First-principles data

According to DFT-PBEsol, rhombohedral C3PTa4 (R-3m) has an average volume per atom of 12.1 Å³/atom.

At the DFT-PBEsol level, rhombohedral ordered Sn0.5Si3Ge2.5C (R3m) (external pressure of 1.5 GPa) shows an average volume per atom of 18.5 Å³/atom.

At the HSE12s level, Pd3Ni3GeSi5 (P4mm) (-3.6% uniaxial strain along [110]) shows an average volume per atom of 12.7 Å³/atom.

According to DFT-r2SCAN, tetragonal GeNiPtSi (P4mm) has an average volume per atom of 13.9 Å³/atom.

According to DFT-r2SCAN, tetragonal AlNi4Zr5 (P4/m) (uniaxially strained by -0.8% along [110]) has an average volume per atom of 16.9 Å³/atom.

As measured, C23H12F3NO6S4 (P-1) has a volume of 12.19 Å³/atom (300 K, diffraction). At the PET-OMat-S+D3(BJ) (machine-learned potential) level, C23H12F3NO6S4 (P-1) shows an average volume per atom of 11.2 Å³/atom.

According to optB86b-vdW, cubic Cl6SnTi (Fm-3m) has an average volume per atom of 33.6 Å³/atom.

At the MACE-MPA-0 (machine-learned potential) level, tetragonal PbS5Zn4 (I4/mmm) shows an average volume per atom of 19.1 Å³/atom.

At the HSE06+D3(BJ) level, trigonal GeS3Tl (P-31m) shows an average volume per atom of 22.0 Å³/atom.

At the DFT-HSE06 level, trigonal O8ScTe2Tl (P-3m1) shows an average volume per atom of 19.0 Å³/atom.

At the PET-OMAD-S (machine-learned potential) level, monoclinic Ge7Pb3Sn6 (Pm) (external pressure of 1 GPa) shows an average volume per atom of 29.8 Å³/atom.

According to DFT (LDA), rhombohedral C3Ga2Zr5 (R-3m) has an average volume per atom of 15.5 Å³/atom.